Formula & Space group & System & measured & Theory & V/N [Å^3/atom] \\
\hline
Ta2Ir3Cu3 & P-4m2 & at 15 GPa & - & PBEsol & 13.2 \\
tetragonal PbTiO$_3$ & P4mm & P = 4 GPa & PbTiO3 (P4mm) at ambient pressure: volume = 12.68 Å³/atom (298 K, diffraction) & PBEsol & 12.0 \\
ScHO$_2$ & R$\bar{3}$m & - & - & r2SCAN+D3(BJ) & 10.0 \\
NaNO$_2$ & Imm2 & uniaxial [010] strain of +1.6% & unstrained NaNO2 (Imm2): volume = 13.00 Å³/atom (30 K, diffraction) & PBE & 14.1 \\
Ba2ZrTiO6 & P4/mmm & at 12 GPa & - & PBEsol+D3(BJ) & 12.5 \\
MnPS$_3$ & C2/m & biaxially strained by +1% in the (001) plane & - & rev-vdW-DF2 & 20.2 \\
ScCu$_2$GaO$_4$ & P2/m & - & - & vdW-DF-C09 & 11.9 \\
Pt$_3$Se$_2$Te$_4$ & C2/m & C2/m site ordering, fraction of unlike pairs = 39% & - & r2SCAN+D3(BJ) & 23.9 \\
La2AlTaO7 & Cmmm & - & - & PET-MAD-S 1.6 (machine-learned potential) & 14.2 \\
NiPt & R$\bar{3}$m & uniaxial [0001] strain of -1.2% & - & MACE-MPA-0 (machine-learned potential) & 13.5 \\
Ti$_2$SiGe$_3$ & Pc & - & - & MACE-MPA-0 (machine-learned potential) & 15.5 \\
CdZnO$_2$ & P3m1 & - & - & PBE+D4 & 14.3 \\
14H-SiC & P3m1 & - & volume = 10.35 Å³/atom (diffraction) & MEAM (force field) & 10.4 \\
AlN & F$\bar{4}$3m & - & AlN (P63mc): volume = 10.43 Å³/atom (diffraction) & PBE+D3+SOC & 10.6 \\
CuPt-ordered InGaAs$_2$ & R3m & - & - & MACE-MPA-0 (machine-learned potential) & 26.8 \\
Hf$_2$Ti$_2$AlN$_3$ & P6$_3$/mmc & biaxially strained by +1% in the (0001) plane & - & PET-MAD-S 1.6 (machine-learned potential) & 12.7 \\